Simulation summary

MgPb<sub>5</sub> in P6<sub>3</sub>/mmc
functional: DFT-r2SCAN
volume: 30.2 Å³/atom

LiCuCr2O6 in R3
functional: DFT-r2SCAN
magnetic moment: 0.20 μB/atom

AlCr3O6 in R3
functional: r2SCAN+U
magnetic moment: 0.30 μB/atom

Ni<sub>5</sub>Zr<sub>3</sub>Te<sub>6</sub> in Cm
functional: r2SCAN+rVV10
volume: 22.2 Å³/atom

TaI<sub>3</sub>Br in C2
functional: r2SCAN+rVV10
density: 6.11 g/cm³
energy above competing phases: 10 meV/atom
cohesive energy: 3.50 eV/atom

PbSb<sub>2</sub>Te<sub>4</sub> in R-3m
functional: DFT-HSE06
calculated band gap: 0.41 eV

RbPd<sub>2</sub>O<sub>4</sub> in P2/m
functional: DFT-r2SCAN
density: 5.23 g/cm³
energy above competing phases: -15 meV/atom
cohesive energy: 3.70 eV/atom

M-type lutetium orthotantalate
functional: PBEsol, quasi-harmonic to first order
mean linear thermal expansion at 300 K by PBEsol: 7.3 10⁻⁶/K
mean linear thermal expansion from 300 to 1000 K by PBEsol: 8.5 10⁻⁶/K
mean Grüneisen parameter at 300 K by PBEsol: 1.35
thermal pressure coefficient at 300 K by PBEsol: 3.63 MPa/K

LaPtB in I4<sub>1</sub>md
functional: DFT-r2SCAN
magnetic moment: 0.00 μB/atom

LiSnN in R3m
functional: vdW-DF-cx
volume: 15.2 Å³/atom

Cs2NaIrF6 in P-3m1
functional: DD-r2SCANH with spin-orbit coupling
calculated band gap: 7.80 eV

PbCuNiF<sub>6</sub> in P2<sub>1</sub>
functional: DFT-r2SCAN
calculated band gap: 1.23 eV

Bi<sub>6</sub>Mg<sub>3</sub>Te<sub>2</sub>Br<sub>8</sub> in P-1
functional: DFT-r2SCAN
magnetic moment: 0.00 μB/atom

Os<sub>2</sub>CrGe in Fm-3m
functional: DFT-r2SCAN
volume: 13.5 Å³/atom

inverse trirutile Cr<sub>2</sub>MoO<sub>6</sub>
functional: DFT-r2SCAN
largest atomic moment: 2.30 μB
magnetisation: 0.00 T
lead of parallel spins over the best other order: -30 meV per magnetic atom

Cu<sub>2</sub>MgSiS<sub>4</sub> in Pmn2<sub>1</sub>
functional: DFT-HSE06
calculated least direct gap: 3.11 eV
experiment: band gap 3.2 eV (orthorhombic)

Co2Cr3O12 in C222
functional: r2SCAN+U
magnetic moment: 0.00 μB/atom

Cs<sub>2</sub>AuO<sub>2</sub>Br in Cmcm
functional: r2SCAN+rVV10
formation energy: -1.27 eV/atom

TlHg(NO<sub>2</sub>)<sub>3</sub> in R3
functional: G0W0@r2SCAN (with r2SCAN's spin-orbit coupling added)
calculated least direct gap by G0W0 with spin-orbit coupling: 4.12 eV
calculated excess of the least direct gap over the band gap by G0W0 with spin-orbit coupling: 0.77 eV

NbSeBr<sub>2</sub> in C2/m
functional: r2SCAN+rVV10
volume: 27.8 Å³/atom

palmierite-type tristrontium phosphate
functional: DFT-HSE06
volume: 12.9 Å³/atom
experiment: volume 12.69 Å³/atom (diffraction)

CoMn<sub>2</sub>F<sub>6</sub> in Pnnm
functional: r2SCAN+U
calculated least direct gap: 3.46 eV

MoBeB in I4<sub>1</sub>md
functional: DFT-r2SCAN
shear modulus: 194.9 GPa
Young's modulus: 468 GPa

LiRuSn4 in I4/mcm
functional: rev-vdW-DF2
volume: 20.8 Å³/atom
experiment: volume 20.43 Å³/atom (diffraction)